DFT results

Within BEEF-vdW, AlZn2La3 [No. 123] is found to have a calculated band gap of 0.0 eV. Within DFT (PBEsol), neutral O in an interstitial position (O_i) in Pd6CoMn [No. 123] (32-atom cell) (remark: doubtful) is found to have a net spin moment of the cell of 30.44 μB. Pd substituting for Ti (6-fold site) in TiO [P-62m] (1 in 18) was studied in DFT (PBEsol), where its density of states within about 0.4 eV of the Fermi level equals 0.289 states/eV per atom. Within r2SCAN meta-GGA, an In substitutional on Y (In_Y) (site 1 of 2) in bixbyite yttrium oxide (1 in 16) is found to have a lattice constant a of 10.59 Å, a mean distance from the doped site to its 6 nearest neighbours of 2.224 Å and a change in volume per atom of -0.729 %. the SnPbMgSe3(11-20) surface [No. 156] (6.2 Å film) was studied in TASK, where its calculated band gap equals 1.2 eV. Within HSE06 hybrid DFT, CoLa2Ba [No. 164] (remark: doubtful: it includes the strain energy of another functional's geometry) is found to have a formation energy of 0.1 eV/atom. the AlLiRb2F6(11-20) surface [No. 164] (11.7 Å film) was studied in DFT (PBEsol), where its ionization potential equals 7.3 eV. In the lab, HfGe2 (Cmcm) shows a volume of 18.03 Å³/atom (diffraction). HfGe2 [P6222] was studied in PET-OMAD-S (machine-learned potential), where its volume equals 17 Å³/atom. Within r²SCAN+D3(BJ), Nb10Se3O [No. 38] (remark: doubtful: the cell and its end members may not have kept one structure) is found to have an energy of mixing from Nb5O2 and Nb5Se2 in the I4/mmm structure of 62.62 meV/atom. Within DFT (PBEsol), the (11-20) surface of LaPd2Ga [R-3m] (4.4 Å film) is found to have a density of states within about 0.2 eV of the Fermi level of 0.448 states/eV per atom. Within HSE12s, neutral antisite Mg on the Al sublattice (Mg_Al) (site 2 of 3) in Al4Zn3La2Mg [No. 115] (30-atom cell) is found to have a density of states within about 0.4 eV of the Fermi level of 0.290 states/eV per atom. Within HSE06 hybrid DFT, a Tl substitutional on In (Tl_In) in BiInO3 (bismuth indate) [No. 161] (1 in 8) is found to have a calculated widest gap near the Fermi level of 3.847 eV and a calculated gap between filled and empty levels of 3.847 eV. Within HSE06 hybrid DFT, the FeSb2O6(100) surface [No. 136] (4.7 Å film) (remark: doubtful: it includes the strain energy of another functional's geometry) is found to have a surface energy of 1.3 J/m2. K substituting for Sr in SrRu2BGe2 [P4/mmm] (1 in 4) was studied in r²SCAN+SOC, where its density of states within about 0.4 eV of the Fermi level equals 0.295 states/eV per atom. Mn substituting for Ti in TiPdSi [Pnma] (12.5% Mn) was studied in PBEsol+DMFT, where its largest lasting moment of a d shell in the paramagnet equals 3.362 μB and its largest instantaneous moment of a d shell equals 3.554 μB. Within DFT (PBEsol), neutral antisite Pd on the Au sublattice (Pd_Au) in AuPd5Fe2 [No. 55] (32-atom cell) is found to have a density of states within about 0.4 eV of the Fermi level of 1.042 states/eV per atom, a spin polarisation near the Fermi level of -59.33 %, a net spin moment of the cell of 33.63 μB and a largest spin moment on one atom of 3.338 μB. Within MGGAC, a sheet of CaMgP2Se6 [R3] (3 layers) is found to have an electron effective mass of 0.47 m_e. Re substituting for Ge in thortveitite-type Sc2Ge2O7 [C2/m] (1 in 6) was studied in MS0 (remark: doubtful: it includes the strain energy of another functional's geometry), where its substitution energy equals 4.2 eV. the CoZrBC(100) surface [No. 129] (8.4 Å film) was studied in SevenNet-0 (machine-learned potential), where its surface energy equals 2.2 J/m2. A neutral H interstitial in Ti3Cr2Si3 [P63/mcm] (32-atom cell, from the pure elements) was studied in r2SCAN meta-GGA, where its formation energy equals -0.5 eV. TiK3Cl6 [No. 148] was studied in PET-OMat-S (machine-learned potential), where its bulk modulus equals 16 GPa. A Re substitutional on Bi (Re_Bi) in kawazulite (Bi2Te2Se) (1 in 14) was studied in DFT-LDA (remark: doubtful: it includes the strain energy of another functional's geometry), where its substitution energy equals 2.5 eV. Within r2SCAN meta-GGA, the Cs5H4Br(110) surface [No. 12] (13.0 Å film) is found to have an electron affinity of 0.4 eV. the ZnNiTi4(101) surface [No. 123] (11.4 Å film) was studied in HISS, where its calculated band gap equals 0.0 eV.